Tl2SnZn2Te4 in C2/m, no. 12, on the lattice of Cs2SnZn2Te4 / HSE06 / lowest zone-center optical phonon frequency (negative if imaginary) 14.40 cm⁻¹
Ga4AlN2As3 in R3m / PET-OMAD-S (machine-learned potential) (remark: without LO-TO splitting) / highest phonon wavenumber at q = 0 (without LO–TO splitting) 605 cm⁻¹
IrAg7 in Fm-3m, no. 225, +1.5% biaxial strain in the (001) plane / r²SCAN / density of states within about 0.2 eV of the Fermi energy 0.358 states/eV per atom / strain energy 2.170 meV per atom / average in-plane normal stress (+ tensile, − compressive) 1.273 GPa
CrMo3Ru2 in R-3m, no. 166, -1.2% biaxial strain in the (11-20) plane / HSE06 / calculated bandgap energy 0.0 eV
ZnAl3 in C2/m / PBEsol / bulk elastic modulus 83 GPa
half-Heusler ScRhTe / HSE06 / calculated bandgap energy 1.1 eV
CdHgZn2S4 in Cm, no. 8 / HLE16 / average high-frequency dielectric constant 4.844 / polarization-averaged long-wavelength refractive index 2.201
KRhS2 in P-3m1, no. 164 / r²SCAN / volumetric mass density 4.229 g/cm^3 / ⟨dNN⟩ 2.595 Å / unit-cell parameter a 3.657 Å / unit-cell edge length c 6.988 Å / avg. NN distance at the K site (8 neighbors) 3.229 Å
PtSeBr2 in P2_1/m, no. 11 / LDA (remark: doubtful: it includes the strain energy of another functional's geometry) / ΔEf -0.5 eV/atom
In5AlAs3Bi3 in P3m1, no. 156 / HSE06 / calculated bandgap energy 0.0 eV
3R-ScCuO2 / PBEsol / average volume per atom 13 Å3/atom; vs measured: volume = 12.75 Å³/atom (diffraction)
Ru2NiAl3 in P-3m1, no. 164, at 5 GPa / HSE06 / density of states within about 0.2 eV of the Fermi energy 0.177 states/eV per atom
Ag5Al3 in P4/mmm, no. 123 / MS-B86bl / density of states within about 0.2 eV of the Fermi energy 0.256 states/eV per atom
Sc2PdAg in P4/mmm, no. 123 / BEEF-vdW (remark: without LO-TO splitting) / highest phonon wavenumber at q = 0 (without LO–TO splitting) 226 cm⁻¹
NbNi2Si2 in Fmmm, no. 69 / PBEsol / density of states within about 0.4 eV of the Fermi energy 0.572 states/eV per atom
SrTeO4 (strontium tellurate) in R-3m, no. 166 / PBEsol / average volume per atom 13 Å3/atom; vs measured: SrTeO4 (Pbcn): volume = 15.40 Å³/atom (295 K, diffraction)